First-principles data

formula; symmetry; case; theory; remark; result; measured
B2MnMo2(310); P4/mbm, #127; -; r2SCAN; -; surface energy 3.20 J m-2; -
Ba2IrO5; Pnma; (101) surface; r²SCAN+rVV10; -; surface energy 0.76 J m-2; -
RbMg4Sn3; P4/mmm; -; r2SCAN; -; net spin moment 0.00 μ_B/atom; -
C18H10O3NSF5; P21, #4; -; HSE06+D3; -; net spin moment 0.00 μ_B/atom; -
MnPd3Zn12; P4/mmm, #123; -; r2SCAN; -; incompressibility 120 GPa; -
magnesium metaborate; C2/c, #15; -; AFQMC on cohesion (against r²SCAN); -; AFQMC correction to the cohesive energy -0.05 eV/atom; -
KO3; I4/mcm; -; r2SCAN; -; "maximum local moment m_max 0.30 μB; magnetisation μ0M 0.00 T; energy advantage of parallel spin alignment over the best alternative arrangement -2 meV per magnetic atom"; -
Sc2TiO5; Cmc21; -; r2SCAN; -; "ρ_calc 3.63 g/cm^3; decomposition energy (negative if stable) -6 meV per atom; E_coh 7.02 eV/atom"; -
fluorine(010); Cmce, #64; -; r²SCAN+rVV10; -; surface energy 0.11 J m-2; -
CuS10Ti5; P-1, #2; -; the RPA on a reaction (on r²SCAN's orbitals, with some energies from r²SCAN); from its rivals; average discharge voltage to a 0.05 V cutoff vs. Li metal (RPA) 1.25 V; -
Br3La4Se2; P-3m1, #164; -; r²SCAN+rVV10; -; "ρ_calc 5.80 g/cm^3; decomposition energy (negative if stable) 22 meV per atom; E_coh 5.00 eV/atom; DOS at EF 0.54 per eV per atom"; -
Cu2HgSeSnTe3; Cm, #8; -; HSEsol; -; "calculated minimum direct band gap 0.37 eV; ρ_calc 6.76 g/cm^3; decomposition energy (negative if stable) 9 meV per atom"; -
C14 Mn2Ta; -; -; r2SCAN; -; "−ΔE_rxn for N2 uptake 5.35 eV per molecule; N2 mass uptake (step 1) 1.6 %"; -
6H-BaO3Tc; P63/mmc, #194; -; HSE06; -; calculated band gap 2.90 eV; -
manganese orthotellurate; R-3, #148; -; r²SCAN+U; -; "modulus of rigidity (G) 51 GPa; Young's modulus 136 GPa"; -
calcium tungsten oxide; P2/c, #13; -; G0W0@HSE06; -; "minimum direct energy gap Eg from HSE06-based G₀W₀ 6.15 eV; smallest vertical gap relative to the band gap Eg, both from HSE06-based G₀W₀ 0.14 eV"; -
CaSnTe2; R-3m, #166; -; r²SCAN+rVV10; -; formation energy -1.05 eV/atom; -
Ga5Hf2Ni3(132); Cmc21, #36; without spin polarization; r2SCAN; -; surface energy 1.60 J m-2; -
CuRb2Se4Ta; Fddd, #70; -; r²SCAN+rVV10; -; net spin moment 0.00 μ_B/atom; -
antifluorite K2O; Fm-3m; -; diffusion Monte Carlo on cohesion (with LDA's fixed nodes, against r²SCAN); -; cohesive energy correction ΔE_coh from diffusion quantum Monte Carlo 0.04 eV/atom; -
ordered CdGeSb1.5P0.5(110); C2, #5; -; r²SCAN+rVV10; -; surface energy 0.65 J m-2; -
F8GaLi5; Cmmm, #65; -; the RPA on the volume (on r²SCAN's orbitals); -; RPA equilibrium volume 9.69 Å3/atom; -
Mg8O16V5; P1, #1; -; HSE06; -; calculated minimum direct band gap 1.47 eV; -
CuMg3O4; I4/mmm, #139; -; HSE06; -; calculated minimum direct band gap 1.86 eV; -
CrB-type strontium monosilicide; -; -; r2SCAN; -; formation energy -0.55 eV/atom; formation enthalpy = -103.4 kJ/mol (powder, 298 K, Knudsen effusion mass spectrometry and weight loss)
CdTe3Zn2(010); Cc, #9; -; r²SCAN+rVV10; -; surface energy 0.41 J m-2; -
FeIrMg; Imma, #74; -; r2SCAN; -; "maximum local moment m_max 3.06 μB; magnetisation μ0M 0.00 T; magnitude of the spin polarisation P at the Fermi energy 0.00 %; energy advantage of parallel spin alignment over the best alternative arrangement -106 meV per magnetic atom"; -
LiNiSn; P63/mmc; -; r2SCAN; -; incompressibility 86 GPa; -
GeO8Ti3; C222, #21; -; r²SCAN+U; -; incompressibility 200 GPa; -
Fe7Mn2(10-13); P-3m1, #164; -; r2SCAN; -; surface energy 2.19 J m-2; -
Co2RhS4; Imma, #74; -; r2SCAN; -; average volume per atom 16.0 Å3/atom; -
Zr4PbC3; R-3m; -; r2SCAN; -; net spin moment 0.00 μ_B/atom; -